PW91 gives a sheet of HfSeTe (on the lattice of WSeTe) (remark: doubtful) a work function of 4.5 eV.
Measurements on Se (P3221) find a smallest direct gap of 1.95 eV (at an unstated temperature). HSE06@PBE predicts that trigonal selenium has a calculated smallest direct gap of 1.082 eV.